DFT results

| Formula | Space group | System | Functional | Atomic volume [A^3/atom] | experiment |
|---|---|---|---|---|---|
| C₅H₃I₂N | Fmm2 | - | rVV10 | 15.8 | volume = 16.30 Å³/atom (148 K, diffraction) |
| Cu₂GeS₃ | Imm2 | at 2.5 gigapascals | DFT-PBEsol | 17.6 | - |
| C₄O₂S₄ | P2₁/c | - | r2SCAN+D3(BJ)-ATM | 16.9 | volume = 17.27 Å³/atom (293 K, diffraction) |
| HgGeBi₂ | I4̄2d | - | DFT-PBEsol | 34.4 | - |